Computed values

Task: estimate the PBEsol result for BaCu2O6Sr3 (#5).
Answer: lattice parameter a 5.337 Å, b lattice parameter 12.61 Å, cell length c 5.337 Å and lattice parameter β (conventional cell) 96.01 °

Task: estimate the PBEsol result for the (110) hafnium silicate surface (#216) (11.7 Å thick film).
Answer: average distance from each atom to its closest neighbor 1.671 Å, distance between the top and bottom atomic planes of the slab 10.99 Å and min. internuclear distance 1.545 Å

Task: estimate the PBEsol result for alpha-tin (#227).
Answer: V/N 34.9 Å3/atom
When it is measured, the volume is 34.19 Å³/atom (diffraction).

Task: estimate the SCAN result for Pb2TiSnO6 (R3m).
Answer: calculated band gap 2.93 eV

Task: estimate the PBEsol result for Ge3N7SeSi3 (#146) (two solute atoms near each other).
Answer: defect pairing energy (negative when pairing is favourable) -2.495 eV

Task: estimate the PBE result for ordered W0.5Mo0.5N (#156).
Answer: density of states within about 0.4 eV of the Fermi energy 0.377 states/eV per atom

Task: estimate the PET-OMat-S (machine-learned potential) result for C3HfN3Nb2Zr3 (#6).
Answer: ΔEf -1.26 eV per atom

Task: estimate the PBE+D3(BJ) result for 1T'-molybdenum ditelluride.
Answer: V/N 24.3 Å3/atom
Measurements on MoTe2 (P63/mmc) find a volume of 24.96 Å³/atom (diffraction).

Task: estimate the PBE result for yttrium niobate (#13) (remark: doubtful: it includes the strain energy of another functional's geometry).
Answer: ΔEf -3.23 eV per atom

Task: estimate the PBE result for the (0001) hcp scandium surface (#194) (20.6 Å thick film).
Answer: surface formation energy 1.28 J m⁻²

Q: What does PBEsol give for the (100) surface of LaNi2SnSi (I4mm) (8.5 Å film)?
A: The density of states within about 0.2 eV of the Fermi energy is 0.662 states/eV per atom.

Q: What does PET-OMat-S (machine-learned potential) give for a neutral vacancy on the C sublattice (V_C) in CHf2N2Ti (#164) (24-atom supercell, referenced to the pure elements)?
A: The ΔEf is 1.89 eV.

Q: What does PBE give for the (110) surface of B19 MoIr (Pmma) (8.2 Å film)?
A: The average distance from each atom to its closest neighbor is 2.613 Å, the distance between the top and bottom atomic planes of the slab is 6.807 Å and the min. internuclear distance is 2.578 Å.

Q: What does PBEsol give for the (111) dibarium silicide surface (#225) (18.5 Å thick film)?
A: The conduction band minimum below the vacuum level is 1.82 eV.

Q: What does LDA give for a neutral vacancy on the Al sublattice (V_Al) in 2H-aluminum phosphide (36-atom supercell) (remark: doubtful: the moment doesn't fit the electron count, so bands are partly filled on this k-mesh)?
A: The calculated largest spacing between adjacent energy levels near the Fermi level is 1.615 eV and the calculated E_gap (HOMO-LUMO) is 0.000 eV.
When undoped AlP (zincblende, F-43m) is measured, the band gap is 2.45 eV (298 K, indirect).

Task: estimate the LDA result for BiS3Sb (#160).
Answer: calculated lowest direct band-gap energy E_dir 0.280 eV